Formula & Symmetry & Case & Method & Remark & Result & experimental value \\
\hline
InGaSeTe & - & sheet & vdW-DF-C09 & doubtful & E$_{vac}$ − E$_{VBM}$ 4.89 eV & - \\
hexagonal Nb$_{2}$CO & P$\bar{6}$2m & - & MACE-MPA-0 (machine-learned potential) & - & elastic stiffness coefficient c$_{44}$ 69.62 GPa & - \\
monoclinic Ga$_{4}$Al$_{2}$Sb$_{3}$As$_{3}$(010) surface & Cm & 18.8 Å thick film & DFT (PBEsol) & - & E$_{vac}$ − E$_{VBM}$ 4.66 eV & - \\
monoclinic AgSO$_{3}$F & C2/m & nanosheet, number of layers: 2 & PBE+D3(BJ) & - & cleavage energy 0.33 J m⁻² & - \\
Cu2HfP2 & P-3m1 & Te substituting for P, 1 in 12 & SCAN & doubtful: it includes the strain energy of another functional's geometry & substitution energy E$_{sub}$ 1.47 eV & - \\
orthorhombic BiSeI(010) surface & Pnma & 8.5 Å thick film & DFT (r2SCAN) & - & mean nearest-neighbour distance 2.774 Å; separation of the film's two opposite outermost atomic planes 7.134 Å; smallest interatomic separation 2.656 Å & - \\
Cd3S2Te & P3m1 & As substituting for Te, under -3% of biaxial strain in the (0001) plane (on the ordered crystal's own axes), 1 in 4 & DFT-LDA & - & a-axis length 4.100 Å; unit-cell edge length c 10.62 Å; average nearest-neighbor distance at the 4-coordinate dopant site 2.542 Å; per-atom volume change ΔV/V$_{0}$ -0.738 % & - \\
CsLiS & P63/mmc & (11-20) surface, 8.5 Å film & HSE06@PBE & - & calculated E$_{gap}$ 3.00 eV & - \\
hexagonal BAs & P6$_{3}$/mmc & nanosheet, layer number N = 1 & DFT-LDA & - & electron affinity (EA) 4.37 eV & - \\
orthorhombic ordered TaW$_{0.5}$Mo$_{0.5}$S$_{4}$ & Pmm2 & neutral tantalum vacancy (site 1 of 2), cell size N$_{atoms}$ = 24 & optB88-vdW & - & electronic DOS in a window of about ±0.4 eV centered on the Fermi energy 0.486 states/eV per atom & - \\
tetragonal Al$_{5}$N$_{3}$As$_{2}$(100) surface & I$\bar{4}$m2 & 3.5 Å thick film & vdW-DF & doubtful: it includes the strain energy of another functional's geometry & specific surface energy 0.74 J m⁻² & - \\
trigonal ReMoS$_{2}$Te$_{2}$ & P3m1 & tellurium-site antimony (next to 3 Re), 1 out of 8 & PBE+D3(BJ) & - & electronic DOS in a window of about ±0.4 eV centered on the Fermi energy 0.314 states/eV per atom & - \\
trigonal Hf$_{2}$ZrSe$_{6}$ & P$\bar{3}$1m & - & PBE+D3(BJ) & - & calculated min. direct gap 1.143 eV & - \\
trigonal Rb$_{2}$LiFeF$_{6}$ & P$\bar{3}$m1 & - & MACE-MPA-0+D3(BJ) (machine-learned potential) & - & lowest optical phonon frequency at Γ (imaginary shown as negative) 48.73 cm^-1 & - \\
hexagonal Mg$_{3}$La$_{3}$TlGa$_{2}$ & P$\bar{6}$ & - & DFT (PBEsol) & doubtful: it includes the strain energy of another functional's geometry & enthalpy of mixing ΔH$_{mix}$ from the P$\bar{6}$2m end members MgLaTl and MgLaGa 10.22 meV/atom & - \\
orthorhombic YSc$_{4}$N$_{5}$ & Immm & scandium-site titanium (site 1 of 2), doped with 12.5% titanium & DFT (r2SCAN) & - & a-axis length 3.210 Å; cell length b 4.582 Å; unit-cell edge length c 16.13 Å; average nearest-neighbor distance at the 6-coordinate dopant site 2.184 Å; per-atom volume change ΔV/V$_{0}$ -2.244 % & - \\
monoclinic AlNi & C2/m & - & DFT (PBE) & - & formation enthalpy -0.48 eV per atom & AlNi (Pm-3m): formation enthalpy -120 kJ/mol (thermochemical measurement) \\
SnSi4C5 & R3m & neutral C vacancy (site 4 of 5), 30-atom cell & DFT (PBE) & - & average outward breathing displacement of the defect's nearest neighbours -0.027 Å; displacement d$_{max}$ of the most displaced host atom 0.203 Å & - \\
hexagonal Si$_{2}$CGe(11$\bar{2}$0) surface & P6$_{3}$mc & 8.6 Å thick film & DFT (PBEsol) & - & calculated E$_{gap}$ 0.16 eV & - \\
tetragonal ordered Hf$_{0.25}$Zr$_{0.75}$O$_{2}$ & P$\bar{4}$2m & neutral copper interstitial, 24 atoms per supercell, pure elements as reference & DFT (PBEsol) & - & formation energy 5.36 eV & - \\
AuInTe2 & P3m1 & - & DFT (PBEsol) & - & incompressibility 49 GPa & - \\
rhombohedral BiSbSeTe$_{2}$ & R3m & antimony-site lead, 1 out of 7 & PET-OMAD-S+D3(BJ) (machine-learned potential) & - & substitution energy E$_{sub}$ -0.35 eV & - \\
cubic Li$_{3}$Bi & - & - & DFT (r2SCAN) & - & calculated largest eigenvalue gap in the neighborhood of the Fermi level 0.723 eV; calculated occupied-unoccupied gap 0.723 eV & band gap 0.7 eV (thermal gap) \\
β-Sn-type InSb(100) surface & - & 9.0 Å thick film & DFT (PBE) & doubtful & DOS at E$_{F}$ 0.432 states/eV per atom & - \\
delta3-MoN & - & nitrogen-site phosphorus (site 2 of 2), 1 out of 16 & DFT (PBE) & - & electronic DOS in a window of about ±0.4 eV centered on the Fermi energy 0.439 states/eV per atom & - \\
orthorhombic InGaAlP$_{3}$(010) surface & Imm2 & 5.9 Å thick film & BLYP+D3 & - & calculated E$_{gap}$ 0.49 eV & - \\
trigonal ordered Sn$_{0.25}$Ge$_{0.75}$ & P$\bar{3}$m1 & germanium-site indium (site 2 of 3), 1 out of 24 & MACE-MPA-0 (machine-learned potential) & - & substitution energy E$_{sub}$ 0.55 eV & - \\
cubic Be$_{5}$Au & F$\bar{4}$3m & - & WC & - & electronic DOS in a window of about ±0.4 eV centered on the Fermi energy 0.144 states/eV per atom & - \\
monoclinic FeCoSi$_{2}$(100) surface & P2$_{1}$ & 4.4 Å thick film & DFT-LDA & - & workfunction 4.70 eV & - \\
monoclinic Na$_{3}$BN$_{2}$ & P2$_{1}$/c & boron-site silicon, 1 out of 4 & DFT (PBE) & - & substitution energy E$_{sub}$ 2.29 eV & - \\
fcc La(111) surface & Fm$\bar{3}$m & 11.8 Å thick film & DFT (PBEsol) & - & workfunction 3.32 eV & La (α, hexagonal, P63/mmc): work function 3.5 eV \\
monoclinic CsGeBr$_{2}$Cl(010) surface & Cm & 12.0 Å thick film & DFT (r2SCAN) & - & specific surface energy 0.09 J m⁻² & - \\